Calculated properties

## BaMgF4 [Cmcm]
r2SCAN+rVV10 results
ΔEf: -4.06 eV/atom

## Ti5Sn [Cmcm]
DFT-r2SCAN results
ΔEf: -0.20 eV/atom

## InAlO3 [P63/mmc]
DFT-HSE06 results
ΔEf: -2.36 eV/atom

## Ba2SnSe3F2 [Pnma]
r2SCAN+rVV10 results
ΔEf: -2.43 eV/atom

## MnNi6As [P4/mmm]
DFT-r2SCAN results
ΔEf: -0.17 eV/atom

## CuAlTeSe [I212121]
r2SCAN+rVV10 results
ΔEf: -0.54 eV/atom

## Cs2TeS4 [C2/m]
r2SCAN+rVV10 results
ΔEf: -0.79 eV/atom

## Zn2Sn2AsP3 [C2]
DFT-r2SCAN results
ΔEf: -0.27 eV/atom

## Pb2V3O9 [Cc]
r2SCAN+U results
ΔEf: -2.17 eV/atom

## Ti3PdO [I4/mcm]
DFT-r2SCAN results
ΔEf: -1.41 eV/atom

## CaAgSb [P63/mmc]
r2SCAN+rVV10 results
ΔEf: -0.78 eV/atom

## NbNiRh2 [R-3m]
DFT-r2SCAN results
ΔEf: -0.47 eV/atom

## Cr3P [I-4]
DFT-PBEsol results
ΔEf: -0.41 eV/atom
lab value: formation enthalpy -184 kJ/mol (give or take 0.017, at 298 K, from vapour pressures by Knudsen effusion)

## Co3ZnGa2 [P6/mmm]
DFT-r2SCAN results
ΔEf: -0.07 eV/atom

## Sc2TeSe2 [Immm]
DFT-r2SCAN results
ΔEf: -1.77 eV/atom

## PdSeS [P212121]
vdW-DF3-opt2 results
ΔEf: -0.28 eV/atom

## SrAu3Ga2 [Pnma], no spin
DFT-r2SCAN results
ΔEf: -0.56 eV/atom

## Cs2KAsF6 [Fm-3m]
DFT-r2SCAN results
ΔEf: -2.70 eV/atom

## Ba2Ca(PO4)2 [C2/m]
DFT-r2SCAN results
ΔEf: -3.09 eV/atom

## Ga2SiSe [Pna21]
r2SCAN+rVV10 results
ΔEf: -0.28 eV/atom

## LaMoO3 [Pnma]
r2SCAN+U results
ΔEf: -2.96 eV/atom

## RbBiSe2 [R-3m]
r2SCAN+rVV10 results
ΔEf: -0.92 eV/atom

## Ni6SnTe2 [I4mm]
DFT-r2SCAN results
ΔEf: -0.14 eV/atom

## Fe2Pt [I4/mmm]
DFT-r2SCAN results
ΔEf: -0.20 eV/atom

## Na2TeO4 [Pbcn]
DFT-r2SCAN results
ΔEf: -1.55 eV/atom
lab value: Na2TeO4 (phase not stated): formation enthalpy -313 kcal/mol (298 K)

## Na2PdSe2 [Cmc21]
HSE06+D3 results
ΔEf: -0.98 eV/atom

## As8S3 [R32]
DFT-r2SCAN results
ΔEf: -0.06 eV/atom

## NiAsO3 [P-31m]
DFT-HSE06 results
ΔEf: -1.30 eV/atom

## (NH4)2(HSO4)(H2PO4) [P21]
r2SCAN+rVV10 results
ΔEf: -1.17 eV/atom

## CsPO3 [Pnma]
DFT-HSE06 results
ΔEf: -2.35 eV/atom
lab value: CsPO3 (phase not stated): formation enthalpy -296.7 kcal/mol (298 K)

## orthorhombic LiGaSe2
DFT-r2SCAN results
ΔEf: -1.06 eV/atom

## C12TeF10 [P21]
r2SCAN+rVV10 results
ΔEf: -0.73 eV/atom